Within PBE, Al5As6In (Cm, #8) is found to have a mean atomic volume of 24.4 Å3/atom.
Ti5C2N3 (I4/mmm) (+1% biaxial strain in the (110) plane) was studied in GFN1-xTB (tight binding), where its mean atomic volume equals 9.6 Å3/atom.
Within PBE, Nb5CrRu10C4 (P4/m) is found to have a mean atomic volume of 13.2 Å3/atom.
double perovskite O6Sr2WZn (P21/c, #14) was studied in PET-OMat-S (machine-learned potential), where its mean atomic volume equals 13.1 Å3/atom. In experiments on it, the volume is 12.52 Å³/atom (diffraction).
Within r2SCAN, AlCu2O4Sc (P-3m1, #164) is found to have a mean atomic volume of 11.3 Å3/atom.
BiNaO6Zr2 (P4mm, #99) was studied in PBEsol, where its mean atomic volume equals 14.2 Å3/atom.
MoS3SeW (Cm, #8) (under biaxial strain of -0.75% in the (100) plane) was studied in GFN1-xTB (tight binding) (remark: doubtful: it relaxed to a cell whose proportions differ from the given one's by over 8%), where its mean atomic volume equals 17.4 Å3/atom.
Within PBEsol, Sr2ZrTiO6 (I4/m) is found to have a mean atomic volume of 12.7 Å3/atom.
B2 AlRu was studied in PBEsol, where its mean atomic volume equals 13.2 Å3/atom. As measured, it has a volume of 13.39 Å³/atom (diffraction).
AlBN2 (R3m, #160) (under biaxial strain of -2% in the (0001) plane) was studied in PBEsol, where its mean atomic volume equals 7.9 Å3/atom.
Al2PAs (R3m) (+1% biaxial strain in the (0001) plane) was studied in PET-MAD-S 1.6 (machine-learned potential), where its mean atomic volume equals 22.0 Å3/atom.
Within PET-OMat-S (machine-learned potential), InWO3 (Pm-3m) (started as R3c) is found to have a mean atomic volume of 13.5 Å3/atom.
B1 CZr was studied in PBE, where its mean atomic volume equals 13.0 Å3/atom. When CZr (Fm-3m) is measured, the volume is 12.98 Å³/atom (298 K, diffraction).
Within PET-OMAD-S (machine-learned potential), AgInO2 (R-3m, #166) (pressure: 20 GPa) is found to have a mean atomic volume of 11.6 Å3/atom.
Mo (Im-3m, #229) was studied in PBE, where its mean atomic volume equals 15.8 Å3/atom. Measurements on it find a volume of 15.57 Å³/atom (diffraction).
Ge3Si (R3m) (-2.25% biaxial strain in the (0001) plane) was studied in PET-OMat-S (machine-learned potential), where its mean atomic volume equals 22.0 Å3/atom.
N5Nb2TaZr2 (R3m, #160) (under biaxial strain of -2.25% in the (0001) plane) was studied in PET-MAD-S 1.6 (machine-learned potential), where its mean atomic volume equals 11.2 Å3/atom.
Within PBEsol, InN2OTa (C2/m, #12) (pressure: 12 GPa) is found to have a mean atomic volume of 11.5 Å3/atom.
Within PET-OMat-S (machine-learned potential), CGe3Si2Sn2 (Fmm2, #42) is found to have a mean atomic volume of 21.8 Å3/atom.
cubic LaAlO3 (Pm-3m) was studied in PBEsol, where its mean atomic volume equals 10.7 Å3/atom. As measured, it has a volume of 11.11 Å³/atom (diffraction).
AlGa3O6 (Cm, #8) was studied in LDA, where its mean atomic volume equals 10.0 Å3/atom.
Within LDA, GeNbS8SiY (I-4m2, #119) (under biaxial strain of -2% in the (001) plane) is found to have a mean atomic volume of 20.4 Å3/atom.
Within EDIP (force field), 2H-CSi (-0.5% [11-20] uniaxial strain) is found to have a mean atomic volume of 10.3 Å3/atom. As measured, unstrained CSi (P63mc) has a volume of 10.34 Å³/atom (diffraction).
CuO2 (Fd-3m, #227) was studied in PET-OMat-S (machine-learned potential), where its mean atomic volume equals 11.5 Å3/atom. In the lab, CuO2 (Fmmm) shows a volume of 18.93 Å³/atom (diffraction).
Within PBEsol, BCCo4 (I422, #97) (spin-paired calculation) is found to have a mean atomic volume of 8.2 Å3/atom.
Within RPBE, CdGeN2 (P3m1, #156) is found to have a mean atomic volume of 14.4 Å3/atom.
TaOS (Pmn21) was studied in PET-OMat-S (machine-learned potential), where its mean atomic volume equals 15.8 Å3/atom.
GeHf2O8Si (I-4, #82) (under biaxial strain of -3% in the (110) plane) was studied in MACE-MPA-0 (machine-learned potential), where its mean atomic volume equals 9.9 Å3/atom.
Within PBE, fluorite-type PtSn2 is found to have a mean atomic volume of 23.4 Å3/atom. In the lab, it shows a volume of 22.25 Å³/atom (diffraction).
Within PET-OMat-S (machine-learned potential), NaTlO (P63mc) (+0.5% biaxial strain in the (0001) plane) is found to have a mean atomic volume of 21.4 Å3/atom.
Within LDA, AlO6Y3 (R-3, #148) is found to have a mean atomic volume of 12.5 Å3/atom.
Within PET-OMAD-S (machine-learned potential), BaTaTe3 (P63/mmc) (at 1.5 GPa) is found to have a mean atomic volume of 29.7 Å3/atom.